formula & symmetry & method & mean atomic volume [Å³/atom] & lab value \\
\hline
NbP (niobium monophosphide) & I4$_{1}$md & PET-MAD-S 1.6 (machine-learned potential) & 16.0 & - \\
Mg$_{3}$Sc & Pm$\bar{3}$m & PBEsol & 22.5 & - \\
In$_{3}$Al$_{3}$SbP$_{2}$As$_{3}$ & P31m & r2SCAN & 25.6 & - \\
MgBi$_{2}$O$_{6}$ & Pmn2$_{1}$ & r2SCAN & 13.2 & - \\
beta-AlGaO3 & C2/m & PBE & 10.4 & - \\
La2YS3 & Immm & PBE & 23.9 & - \\
SiGe$_{3}$N$_{4}$O$_{2}$ & P1 & PBE & 13.7 & - \\
GaAs (gallium monoarsenide) & - & SCAN & 22.7 & volume 22.59 Å³/atom (diffraction) \\
ZnGeN$_{2}$ (zinc germanium dinitride) & P3m1 & PET-MAD-S 1.6 (machine-learned potential) & 11.5 & ZnGeN2 (Pna21): volume 11.40 Å³/atom (diffraction) \\
Bi$_{2}$Te$_{3}$ (dibismuth tritelluride) & R$\bar{3}$m & PBE+rVV10L & 34.8 & volume 33.87 Å³/atom (diffraction) \\
cubic thallous iodide & - & PET-MAD-S 1.6 (machine-learned potential) & 38.6 & volume 36.99 Å³/atom (diffraction) \\
Li$_{4}$CaB$_{2}$O$_{6}$ & Pnnm & MACE-MPA-0+D3(BJ) (machine-learned potential) & 10.0 & - \\
Sb$_{2}$SeTe$_{2}$ & R3m & PBE+D3(BJ) & 29.5 & Sb2SeTe2 (R-3m): volume 30.32 Å³/atom (302 K, diffraction) \\
GaN (gallium mononitride) & R$\bar{3}$m & PET-OMat-S (machine-learned potential) & 12.3 & GaN (P63mc): volume 11.52 Å³/atom (diffraction) \\
Nb2Co2NiPtSi4 & C222 & PBEsol & 13.2 & - \\
zircon-type lutetium(III) phosphate & I4$_{1}$/amd & PBEsol & 11.5 & volume 11.45 Å³/atom (diffraction) \\
Na$_{3}$ICl$_{2}$ & C2/c & SevenNet-0 (machine-learned potential) & 27.0 & - \\
diaboleite (H$_{4}$Pb$_{2}$CuO$_{4}$Cl$_{2}$) & - & PBE+U & 15.1 & volume 14.63 Å³/atom (diffraction) \\
TaAsP & C2/m & r2SCAN & 16.9 & - \\
Tc (technetium) & Fm$\bar{3}$m & r2SCAN & 14.2 & Tc (P63/mmc): volume 14.30 Å³/atom (diffraction) \\
CaBe$_{2}$P$_{2}$ & C2/m & PET-OMat-S (machine-learned potential) & 16.1 & - \\
Pt4Si3Ge & Pm & PBEsol & 15.2 & - \\
fcc calcium metal & - & MEAM (force field) & 43.4 & volume 43.34 Å³/atom (diffraction) \\
InGaSe2 & P-3m1 & MACE-MPA-0+D3(BJ) (machine-learned potential) & 27.5 & - \\